Calculated properties

With PBE, we obtain for YPd₂P₂ [I4/mmm] an enthalpy of formation of -0.95 eV atom⁻¹.
Calculations on tetragonal CaSi₂ with r2SCAN yield a mean atomic volume of 20.5 Å³/atom. Experimentally, CaSi2 (P-3m1) has a volume of 22.25 Å³/atom (diffraction).
Calculations on MgCdSiSe₄ [I4̄] with r2SCAN+rVV10 yield a mean atomic volume of 25.5 Å³/atom.
With HSE (33% exact exchange) defect energies in mass action, we obtain for Na-doped SnS (10^18.4 cm⁻³) grown at 375 °C with an anion share of 1 (remark: in holes, at the solubility limit) a log₁₀(doping limit/cm⁻³) of 19.35.
With r2SCAN, we obtain for Ba₂Ru₂HgAs₂ [I4/mmm] a net magnetization of 0.00 μB per atom.
Calculations on Hg₂PCl₂ [C2/m] with HSE06 yield a calculated band gap of 2.56 eV.
Calculations on LuOF [R3̄m] with r2SCAN+D4 yield a crystal density of 8.50 g/cm³ and a ΔE vs. competing phases of 124 meV atom⁻¹.
With r2SCAN with broken-symmetry determinants, we obtain for OV⁰ in 3C-SiC with cap Sn at (+1.6, +1.2, −1.2)% strain an energy of the singlet state above the triplet of 0.14 eV.
With r2SCAN+U, we obtain for CeAc₂O₄S [R3̄m] a crystal density of 7.66 g/cm³ and a ΔE vs. competing phases of 61 meV atom⁻¹.
With VASP (PBE+U), we obtain for Ag(100)|NiO|NiO|MnO a work function of 2.88 eV, an ordering energy (ΔE_ord) of 56.0 meV and a work per unit area to separate the interface into two free surfaces of 0.461 J/m2.
With VASP (PBE), we obtain for ⅔ Cl + ⅓ F on Si(111) (remark: counted from the hydrogen-terminated face) a surface stress change of -0.322 N/m.
Calculations on LiBa₂Si₃ [P6/mmm] with PBE yield an enthalpy of formation of -0.42 eV atom⁻¹.
With r2SCAN+rVV10, we obtain for Rb₂PdPt₂S₄ [Fmmm] a mean atomic volume of 24.4 Å³/atom.
With r2SCAN, we obtain for Th₃RhIr₂Sn₃ [P6̄] a crystal density of 12.52 g/cm³, a ΔE vs. competing phases of 10 meV atom⁻¹, an E_coh of 6.19 eV atom⁻¹ and an electronic density of states at the Fermi level N(EF) of 0.19 per eV per atom.
With PET-MAD, we obtain for the (110) surface of ErYIr2 [Fm-3m] a transition-state energy for N₂ dissociation (MLIP energies and geometries) of 1.40 eV, a non-dissociative N₂ adsorption energy for structures optimised and evaluated with a machine-learning interatomic potential of -0.49 eV and a N₂ dissociation final-state energy EFS (adjacent fragments, ML potential energies and geometries) of 0.83 eV.
With r2SCAN, we obtain for Li₂CaGeO₄ [I4̄2m] a net magnetization of 0.00 μB per atom.